First-principles data

As measured, CdAs2 (I4122) has a formation enthalpy of -23.4 kJ/mol (by electromotive force measurements). CdAs2 (I4122) was studied in r2SCAN+rVV10, where its formation energy from the elements equals -0.13 eV atom⁻¹.